Computed values

Experiment gives TlErP2Se6 (P21) a band gap of 2.13 eV (powder, diffuse reflectance). Calculations on TlErP2Se6 (space group No. 4) with DFT-HSE06 (remark: 4f levels left out) yield a calculated energy gap of 2.06 eV. With DFT-HSE06, we obtain for Ti2Te3Se (space group Pm) a calculated energy gap of 0.00 eV. With DFT-HSE06, we obtain for Cs6Au2HCl3 (space group C2/m) a calculated energy gap of 3.36 eV. Calculations on Pb2MnCl6 (space group No. 136) with r2SCAN+U+rVV10 yield a calculated energy gap of 3.79 eV. Calculations on Li4TlSbO6 (space group No. 12) with DFT-HSE06 yield a calculated energy gap of 2.81 eV. With DFT-HSE06, we obtain for FeBO3 (ferric borate) (space group No. 14) a calculated energy gap of 3.81 eV. When CeErS3 (Pnma) is measured, the optical gap is 1.3 eV (roughly, at an unstated temperature, by diffuse reflectance). Calculations on CeErS3 (space group P21/m) with DFT-HSE06 (remark: 4f levels left out) yield a calculated energy gap of 1.36 eV. Calculations on AmSn3I8 (space group No. 156) with r2SCAN+rVV10 yield a calculated energy gap of 0.42 eV. With DFT-HSE06, we obtain for ThMgIr2H6 (space group No. 166) a calculated energy gap of 1.01 eV. With DFT-HSE06, we obtain for ternary skutterudite Rh2Ge3S3 (space group No. 148) a calculated energy gap of 1.12 eV. With DFT-r2SCAN, we obtain for Ti2CrIr2PdAl2 (space group No. 115) a calculated energy gap of 0.00 eV. Calculations on Cd2MnSbO6 (space group No. 12) with DFT-HSE06 yield a calculated energy gap of 2.99 eV. Calculations on ordered K1.5Li0.5PuSe3 (space group No. 12) with DFT-HSE06 yield a calculated energy gap of 1.26 eV. With DFT-HSE06, we obtain for LiCuHfSeS2 (space group No. 63) a calculated energy gap of 1.06 eV. With DFT-HSE06, we obtain for Cr4SnSe8 (space group No. 216) a calculated energy gap of 0.00 eV. Calculations on Sr2InGaN (space group No. 11) with r2SCAN+rVV10 yield a calculated energy gap of 0.00 eV.